Simulation summary

[DFT-PBEsol] Sr2InSbS6 in Pmm2: average volume per atom = 25.9 A^3/atom
[DFT-PBE] Ge2Si in P3m1: bulk modulus B = 69 GPa
[r2SCAN+D3(BJ)] GeSSe in P3m1: electron effective mass = 0.31 m₀
[SevenNet-0+D3(BJ) (machine-learned potential)] ScAlO3 in R3c: bulk modulus B = 192 GPa [experiment: ScAlO3 (orthorhombic perovskite, Pnma): bulk modulus 218 GPa (298 K)]
[DFT-PBEsol] wurtzite LiBr in P63mc (remark: without LO-TO splitting): ω_max(Γ) = 337 1/cm [experiment: LiBr (Fm-3m): highest zone-centre phonon 170 cm⁻¹ (film, far-infrared transmission)]
[DFT-r2SCAN] Al in Fm-3m (remark: doubtful): average v_F = 15.16 10⁵ m/s
[DFT-PBE] Sr2RuNbO6 in P4/mmm: cell length a = 4.033 Å, unit-cell parameter c = 7.974 Å, ρ_calc = 5.957 g/cm³, average nearest-neighbor distance = 2.137 Å, min. Nb–1NN distance = 1.956 Å, distance from Nb to its farthest first-shell neighbor = 2.016 Å
[DFT-PBEsol] Nb2W2Mo3 in R3m, external pressure of 5 GPa: near-Fermi-level density of states (DOS, window half-width ≈ 0.2 eV) = 0.788 states/eV per atom
[r2SCAN+D3(BJ)] α-SnO in P4/nmm, +1% biaxial strain in the (001) plane: energy difference ΔE with respect to the unstrained lattice = 1.806 meV per atom, mean in-plane normal stress in the tension-positive convention = 1.886 GPa
[PET-OMat-S (machine-learned potential)] Ca3CS in Pm-3m: E_f = -0.51 eV atom⁻¹
[DFT-PBE] Hf2SnS3Se3, sheet (remark: doubtful): ionization potential = 6.10 eV
[DFT-PBEsol] YSc3Al3N7 in R3m, +3.6% biaxial (0001) strain at constant perpendicular cell length: average nearest-neighbor distance = 2.214 Å, min. Al–1NN distance = 2.163 Å, distance from Al to its farthest first-shell neighbor = 2.189 Å
[MACE-MPA-0 (machine-learned potential)] W2MoSi6 in C2/m: E_f = -0.41 eV atom⁻¹
[DFT-r2SCAN] In5AlN6 in P31m: bulk modulus B = 151 GPa
[DFT (LDA)] Ge2SbGaTe5 in P3m1: near-Fermi-level density of states (DOS, window half-width ≈ 0.2 eV) = 0.293 states/eV per atom
[DFT-PBE] ordered Sc0.75In0.25N in R-3m, ε_[1-100] = +3.6%, uniaxial: average volume per atom = 12.1 A^3/atom
[GLLB-SC] Sn2PtS2Se4, nanosheet, strained +3.2% along both in-plane axes: calculated E_gap = 2.04 eV
[DFT-r2SCAN] Ag2NiGaF7 in Imma: total magnetic moment per atom = 0.00 Bohr magnetons per atom
[DFT-PBE] Ba3ZrTi2O9 in Amm2: electron effective mass = 0.85 m₀
[DFT-PBEsol] BaSb2 in P21/m, +1.2% uniaxial strain along [001]: distance from Sb to its farthest first-shell neighbor = 2.935 Å, mean lateral strain ε_lat = -0.348 %
[DFT-r2SCAN] TaTi2Al6 in C222: cell length a = 5.025 Å, unit-cell parameter b = 8.539 Å, unit-cell parameter c = 6.965 Å, ρ_calc = 4.873 g/cm³, average nearest-neighbor distance = 2.707 Å
[DFT-PBE] ordered Mg0.5Zn0.5O in P3m1, (0001) biaxial strain, ε = +1.5% (remark: without LO-TO splitting): ω_max(Γ) = 504 1/cm
[EAM (force field)] Ni3Cu3Al2 in P-4m2, -1.5% biaxial strain in the (110) plane: energy difference ΔE with respect to the unstrained lattice = 2.088 meV per atom, mean in-plane normal stress in the tension-positive convention = -1.802 GPa
[DFT (LDA)] ordered In0.25Ga0.75Te in P3m1: E_f = -0.32 eV atom⁻¹